Computed values

Zn2In2O5, two-dimensional structure, using the Cd2In2O5 cell parameters by RPBE => computed direct band gap 1.718 eV
YIn4N5 (I4/m) by WC => computed direct band gap 0.743 eV
PZT 50/50 (Pb2ZrTiO6) (P4mm), at 2.5 GPa by HSE06 => computed direct band gap 3.333 eV
InAl2N3 (Cm), ε_biax = +3% in the (010) plane, all other strains zero by PBE0@PBE => computed direct band gap 2.998 eV
MgPbZnS3 (Imm2), at 6 GPa by LDA => computed direct band gap 1.436 eV
HfZrS4 (P-3m1), at 1 GPa by r2SCAN => computed direct band gap 1.630 eV
La2AlTaO7 (Cmmm) by HSE06@PBE => computed direct band gap 2.093 eV
La5AlO9 (P3m1) by HSE06@PBE => computed direct band gap 4.024 eV
WMoSSe3 (Cm), +3.6% shear strain between [010] and [100] by HSE06@PBE (remark: doubtful: the k-points may have missed a band edge, or a crossing of bands) => computed direct band gap 1.784 eV
ScLuTa2O8 (P2), uniaxial strain ∥ [001]: +3% by PBEsol => computed direct band gap 3.836 eV
Hf3GeO8 (P-4m2) by HSE06 => computed direct band gap 2.489 eV
Zn2SeTe (R3m) by B3LYP => computed direct band gap 1.690 eV [measured: ZnSe0.5Te0.5 (alloy, F-43m): band gap 2.12 eV]
hafnium silicate (HfSiO4) (I41md) by HSE06@PBE => computed direct band gap 5.046 eV
antifluorite Na2S (Fm-3m), +1.6% biaxial strain in the (001) plane, other dimensions held by PBE => computed direct band gap 2.348 eV
TiZrO4 (R-3m), at 6 GPa by PBEsol => computed direct band gap 1.908 eV [measured: TiZrO4 (alloy, Pbcn) at ambient pressure: band gap 3.65 eV (diffuse reflectance at room temperature)]
mohite (dicopper tin trisulfide), -1% (001) biaxial strain by PBEsol0 => computed direct band gap 1.085 eV